{"formula": "Ga₆P₄SbAs", "sg": "Pm", "case": "-1.2% (001) biaxial strain", "xc": "HSE06@PBE", "calculated smallest valence-to-conduction band gap at the same k-point [eV]": 1.220}
{"formula": "HZO (HfZrO₄)", "sg": "Cmmm", "xc": "HSE06", "calculated smallest valence-to-conduction band gap at the same k-point [eV]": 5.219}
{"formula": "La₂O₂Sb₂Se₃S", "case": "freestanding sheet", "xc": "LDA", "remark": "doubtful: the gap is so narrow that the bands may be crossed or inverted", "calculated smallest valence-to-conduction band gap at the same k-point [eV]": 0.028}
{"formula": "Al₄GaN₅", "sg": "R3m", "xc": "GGA-PBEsol", "calculated smallest valence-to-conduction band gap at the same k-point [eV]": 3.145}
{"formula": "CsRbFCl", "sg": "P4mm", "case": "+1.5% [110] uniaxial strain", "xc": "HSE06@PBE", "calculated smallest valence-to-conduction band gap at the same k-point [eV]": 6.249}
{"formula": "TiSiC₂", "sg": "R3m", "case": "+1.6% [0001] uniaxial strain", "xc": "HSE06+D3(BJ)", "calculated smallest valence-to-conduction band gap at the same k-point [eV]": 2.153}
{"formula": "GaAlN₂", "sg": "Cm", "case": "+2.4% (001) biaxial strain", "xc": "HSE06@PBE", "calculated smallest valence-to-conduction band gap at the same k-point [eV]": 3.683}
{"formula": "Cd₄Se₃Te", "sg": "P3m1", "xc": "r2SCAN+D3(BJ)-ATM", "calculated smallest valence-to-conduction band gap at the same k-point [eV]": 0.586}
{"formula": "Mg₂ZnO₃", "sg": "P-3m1", "case": "+1% (0001) biaxial strain", "xc": "HSE03", "calculated smallest valence-to-conduction band gap at the same k-point [eV]": 4.675}
{"formula": "SnCdSSe", "sg": "R3m", "case": "lattice parameters set to SnGeSSe values", "xc": "WC", "remark": "doubtful: the gap is so narrow that the bands may be crossed or inverted", "calculated smallest valence-to-conduction band gap at the same k-point [eV]": 0.645}
{"formula": "InScO₃", "sg": "R3c", "xc": "PBE0", "calculated smallest valence-to-conduction band gap at the same k-point [eV]": 5.151}
{"formula": "silicon dioxide (SiO₂)", "sg": "Fddd", "case": "+3.6% [001] uniaxial strain", "xc": "GGA-PBEsol", "calculated smallest valence-to-conduction band gap at the same k-point [eV]": 5.500, "measured": "unstrained SiO2 (P42/mnm): optical gap = 8.75 eV (single crystal, 290 K, optical absorption threshold)"}
{"formula": "SiSn", "sg": "P6₃mc", "xc": "GLLB-SC", "calculated smallest valence-to-conduction band gap at the same k-point [eV]": 0.434}
{"formula": "Ge3Si3N8", "sg": "C2", "xc": "r²SCAN", "calculated smallest valence-to-conduction band gap at the same k-point [eV]": 3.595}
{"formula": "Y₂GeSiO₇", "sg": "Cm", "xc": "GGA-PBEsol", "calculated smallest valence-to-conduction band gap at the same k-point [eV]": 4.453}
{"formula": "GaAl₂B₂N₅", "sg": "Cm", "case": "+2% [001] uniaxial strain", "xc": "HSE06@PBE", "calculated smallest valence-to-conduction band gap at the same k-point [eV]": 4.415}
{"formula": "MoSeS", "sg": "P-3m1", "xc": "HSE06@PBE", "calculated smallest valence-to-conduction band gap at the same k-point [eV]": 1.303}
{"formula": "Ge₃Si", "sg": "R-3m", "case": "+1.5% (0001) biaxial strain, out-of-plane dimension fixed", "xc": "GGA-PBE", "remark": "doubtful: the gap is so narrow that the bands may be crossed or inverted", "calculated smallest valence-to-conduction band gap at the same k-point [eV]": 0.117}
{"formula": "WMoO₆", "case": "freestanding sheet, strained -2% along both in-plane axes", "xc": "LDA", "remark": "doubtful: the gap is so narrow that the bands may be crossed or inverted", "calculated smallest valence-to-conduction band gap at the same k-point [eV]": 0.978}
{"formula": "Pt₂S₃Se", "sg": "P3m1", "case": "lattice parameters set to Sn₂S₃Se values", "xc": "optB88-vdW", "calculated smallest valence-to-conduction band gap at the same k-point [eV]": 0.939}
{"formula": "manganese phosphorus trisulfide (MnPS₃)", "sg": "C2/m", "case": "+1% (001) biaxial strain", "xc": "HSE03", "calculated smallest valence-to-conduction band gap at the same k-point [eV]": 2.622, "largest single-site spin moment (m_max) [μ_B]": 4.462, "measured": "unstrained MnPS3 (monoclinic layered, antiferromagnetic, C2/m): ordered moment = 4.43 μB (for Mn, neutron powder diffraction); unstrained MnPS3 (C2/m): band gap = 3.0 eV"}
{"formula": "Pb3Zr2TiO9", "sg": "Cm", "case": "+1.5% uniaxial strain along [001]", "xc": "GLLB-SC", "calculated smallest valence-to-conduction band gap at the same k-point [eV]": 4.713}
{"formula": "magnesium metagermanate (MgGeO₃)", "sg": "C2/m", "xc": "HSE06@PBE", "calculated smallest valence-to-conduction band gap at the same k-point [eV]": 4.454, "measured": "MgGeO3 (Pbca): optical gap = 5.68 eV (polycrystal, 295 K, diffuse reflectance)"}
{"formula": "4H-germanium", "xc": "r²SCAN", "calculated smallest valence-to-conduction band gap at the same k-point [eV]": 0.277}
{"formula": "CdZnSe₂", "sg": "P-4m2", "xc": "GW (G0W0@PBE)", "calculated smallest valence-to-conduction band gap at the same k-point [eV]": 1.590, "measured": "CdZnSe2 (alloy, F-43m): band gap = 2.1 eV (experimental value quoted from Adachi's 2009 compilation)"}
{"formula": "NaLiBi₂Se₄", "sg": "P4mm", "xc": "GGA-PBEsol", "remark": "doubtful: the gap is so narrow that the bands may be crossed or inverted", "calculated smallest valence-to-conduction band gap at the same k-point [eV]": 0.128}
{"formula": "AlBN₂", "sg": "P-4m2", "case": "-2.4% (001) biaxial strain", "xc": "HSE06@PBE", "calculated smallest valence-to-conduction band gap at the same k-point [eV]": 4.681}
{"formula": "CdZn3S2Se2", "sg": "P3m1", "xc": "vdW-DF2", "calculated smallest valence-to-conduction band gap at the same k-point [eV]": 0.383}
{"formula": "BAl₂Sb₃", "sg": "I-4m2", "xc": "PBE0", "calculated smallest valence-to-conduction band gap at the same k-point [eV]": 1.489}
{"formula": "Cd2Ga2O5", "sg": "P-3m1", "case": "at 2 GPa", "xc": "GW (G0W0@PBE)", "calculated smallest valence-to-conduction band gap at the same k-point [eV]": 1.651}
{"formula": "Pb₂TiSnO₆", "sg": "P4mm", "xc": "HSE06", "calculated smallest valence-to-conduction band gap at the same k-point [eV]": 3.342}
{"formula": "W₂MoO₉", "sg": "Cmmm", "xc": "GGA-PBEsol", "calculated smallest valence-to-conduction band gap at the same k-point [eV]": 0.998}